Crystal, Symmetry, Case, lab value, Theory, Volume [Å³ per atom]
TiTa2SnC4, #160, -, -, DFT (PBEsol), 11.3
hexagonal Ni3Sn, -, -1% uniaxial strain along [0001], unstrained Ni3Sn (P63/mmc): volume 12.89 Å³/atom (diffraction), MACE-MPA-0 (machine-learned potential), 12.9
YLuAu4O8, #82, -, -, SevenNet-l3i5 (machine-learned potential), 13.0
TiNbMo14, Cmmm, +1.5% uniaxial strain along [001], -, PET-MAD-S 1.6 (machine-learned potential), 16.0